Calculations on FeCo10Ni in Pmm2 (at 20 GPa) with DFT-PBEsol yield an a of 2.398 Å, a cell length b of 11.68 Å, a lattice parameter c of 4.159 Å, a calculated density of 10.03 g/cm³, a ⟨d_NN⟩ of 2.381 Å and a shortest Co–neighbor distance in the first coordination shell of 2.373 Å. With rSCAN, we obtain for L21 SnCuNi2 (under 4 GPa pressure) a mean atomic volume of 12.7 Å³ per atom. Measurements on SnCuNi2 (Fm-3m) at ambient pressure find a volume of 13.05 Å³/atom (diffraction). Calculations on ZnBa3Se4 in R-3c, rhombohedral (uniaxial strain ε = +1.6% along [0001]) with DFT-HSE06 yield a calculated direct band gap of 2.764 eV and a median photon energy hν for optical transitions of 6.500 eV. Calculations on NbWTa2Se8 in P-6m2, hexagonal with DFT (LDA) (remark: doubtful: it includes the strain energy of another functional's geometry) yield a ΔE_f of -0.74 eV/atom. Calculations on Co3Rh2 in Fmmm, orthorhombic (under 5 GPa pressure) with DFT-PBEsol yield a longest Co–X distance (X = first-shell neighbor) of 3.028 Å and a ΔV/V_0 of -1.982 %. Calculations on octasulfur monoxide in Pca2_1, orthorhombic with r2SCAN+D3(BJ) yield a mean atomic volume of 23.1 Å³ per atom. Experiment gives it a volume of 23.66 Å³/atom (diffraction). Calculations on Mg2Ge2Se3Te3 in Cm, monoclinic (+2% (001) biaxial strain) with DFT (LDA) yield a mean density of states in a window of roughly ±0.2 eV centred on E_F of 0.100 states/eV per atom. Calculations on C12H12Br2Cl2CuN2 in P-1, triclinic with BEEF-vdW yield a largest on-site spin moment of 0.459 Bohr magnetons. With DFT-PBEsol, we obtain for cubic BaTiO3 in Pm-3m a mean atomic volume of 12.5 Å³ per atom. Measurements on BaTiO3 (Pm-3m) find a volume of 12.86 Å³/atom (diffraction). With EAM (force field), we obtain for Ni4PtCo2Fe in Pmmm, orthorhombic a softest optical mode frequency at q = 0 (negative if unstable) of 115.2 cm^-1. With DFT-PBEsol, we obtain for MgCd4Sr in P4/mmm, tetragonal (remark: without LO-TO splitting) a highest Γ-point phonon frequency of 200 cm^-1. With PBEsol+U, we obtain for TaYNiSrO6 in F-43m, cubic a net magnetization of 0.20 Bohr magnetons per atom. Calculations on Ni3In2 in P-3m1 with DFT (LDA) yield a ΔE_f of 0.01 eV/atom. With BEEF-vdW, we obtain for cobalt metastannate in R-3, rhombohedral (uniaxial strain ∥ [0001]: -3%, transverse dimensions constant) a largest on-site spin moment of 2.608 Bohr magnetons, a strain energy per atom of 7.136 meV atom⁻¹ and a σ (uniaxial, tension positive) of -6.099 GPa. Calculations on Zr2Cu in I4/mmm with vdW-DF2 yield a mean density of states in a window of roughly ±0.2 eV centred on E_F of 0.689 states/eV per atom and a mean Fermi velocity ⟨v_F⟩ of 3.735 10⁵ m/s. Calculations on Fe-langasite Fe3Sr3Si2SbO14 (uud state) with DFT-r2SCAN yield a net magnetization of 0.22 Bohr magnetons per atom. With DFT-r2SCAN, we obtain for Pd5ZnBi in P4/mmm (+2% biaxial strain in the (001) plane) a reflectivity at 589 nm of 64.72 %, a refractive index at a wavelength of 589 nm of 2.513, an Im(ñ) at 589 nm of 4.019, a refractive index at a wavelength of 193 nm of 1.214 and an Im(ñ) at 193 nm of 1.587. With SevenNet-0 (machine-learned potential), we obtain for Rh3Ag2In in P4/mmm a polycrystalline shear modulus in the Voigt-Reuss-Hill approximation of 41.11 GPa, a VRH-averaged elastic modulus E of 113.7 GPa, an elastic tensor component C11 of 187.1 GPa, an elastic tensor component C12 of 152.2 GPa, an elastic tensor component C13 of 151.6 GPa and an elastic tensor component C33 of 179.3 GPa. Calculations on HgPtBa2N in P4/mmm, tetragonal with MACE-MPA-0 (machine-learned potential) yield a softest optical mode frequency at q = 0 (negative if unstable) of 10.21 cm^-1. With r2SCAN+rVV10, we obtain for La6Mn2InGaS14 in P3 (no spin) an E − E_FM (FM-initialized reference) of 1925 meV per Mn atom. With DFT (LDA), we obtain for indium bismuthide in P-6m2, hexagonal (uniaxial strain ∥ [0001]: +2%, transverse dimensions constant) (remark: doubtful: the k-mesh, or the interpolation on it, may be too coarse) a mean density of states in a window of roughly ±0.2 eV centred on E_F of 0.549 states/eV per atom. With TASK, we obtain for WO2 in Pbca a mean density of states in a window of roughly ±0.4 eV centred on E_F of 0.271 states/eV per atom. With MACE-MPA-0 (machine-learned potential), we obtain for PdNi3Mn in I4mm, tetragonal (remark: without LO-TO splitting) a highest Γ-point phonon frequency of 219 cm^-1. With DFT-PBEsol, we obtain for Hf3Co4Al in R-3m a polycrystalline shear wave velocity of 2.602 km s⁻¹ and a θ_D from elastic constants of 356.4 K.